| Formula | Symmetry | Case | Functional | Remark | Ionisation energy [eV] | measured |
|---|---|---|---|---|---|---|
| Si₂GeSn | P3m1 | (112̄0) face, hydrogen-terminated film, 10.3 Å thick | DFT-PBE | - | 4.58 | - |
| Si₅C | I4̄m2 | (1 0 0) face, hydrogen-terminated film, 7.1 Å thick | DFT-PBEsol | - | 4.03 | - |
| In3AlAs4 | Cm | (010) surface, 10.5 Å film | revTPSS | - | 5.01 | - |
| ZnSiN₂ | R3m | (112̄0) face, slab thickness = 9.3 Å | HSE06@PBE | - | 6.40 | - |
| InGaSe₂ | R3m | two-dimensional (2D) nanosheet, 2 monolayers | PBE0@PBE | doubtful | 6.11 | - |
| Hg₂MgS₂Se | I4̄m2 | (1 0 0) face, slab thickness = 8.4 Å | revPBE+D3(BJ) | - | 5.63 | - |
| HfZrSe6 | Pm | sheet, 1 layer | PBE+D3(BJ) | doubtful | 5.22 | - |
| rhombohedral GeSe | R3m | two-dimensional (2D) nanosheet, layer count 1 | rSCAN | doubtful | 6.36 | GeSe (orthorhombic (GeS-type, Pnma)): ionisation energy 5.47 eV (photoemission) |
| SnPbS₂ | P4/mmm | (1 1 0) face, slab thickness = 8.8 Å | vdW-DF-cx | - | 3.88 | - |
| Hf₄S₃Se₅ | - | two-dimensional (2D) nanosheet | DFT (r2SCAN) | - | 6.04 | - |
| Ga₂TeS | - | two-dimensional (2D) nanosheet | SCAN | doubtful | 4.87 | - |
| rutile HfO2 | P42/mnm | (100) surface, 4.9 Å film | DFT-PBE | - | 7.65 | - |
| In₃Ga₂As₅ | Cm | (112̄0) face, slab thickness = 8.4 Å | WC | - | 4.93 | - |
| 2H-WSSe | P63mc | sheet, 2 layers | r²SCAN+D3(BJ) | doubtful | 4.50 | - |
| baddeleyite-type TaNO | - | (0 0 1) face, slab thickness = 5.2 Å | DFT-PBE | - | 6.41 | - |
| Sr2HfTiO6 | I4/m | (100) surface, 5.7 Å film | PBE+U | - | 4.94 | - |
| BaSrHf₂O₆ | I4̄2m | (1 0 0) face, slab thickness = 8.8 Å | DFT-PBE | - | 5.74 | - |
| LiF | - | (0 0 1) face, slab thickness = 9.8 Å | DFT (LDA) | - | 8.04 | LiF (Fm-3m): ionisation energy 12 eV (photoemission threshold, Eg + Ea) |
| MgZnF₄ | P4̄2₁m | (1 0 0) face, slab thickness = 4.7 Å | DFT-PBE | - | 8.91 | - |
| ScNbN₂Br₂ | - | two-dimensional (2D) nanosheet | HSEsol | doubtful | 7.57 | - |
| Al₂NP | P3m1 | (112̄0) face, slab thickness = 15.7 Å | DFT-PBE | - | 4.94 | - |
| SnSiO4 | C2221 | (110) surface, 10.2 Å film | DFT (LDA) | - | 8.60 | - |
| Na₂H₆SnO₆ | R3̄ | two-dimensional (2D) nanosheet, layer count 1 | vdW-DF-C09 | - | 6.08 | - |
| Ga₃Al₂Sb₅ | R3m | (112̄0) face, slab thickness = 6.6 Å | DFT-PBE | - | 4.71 | - |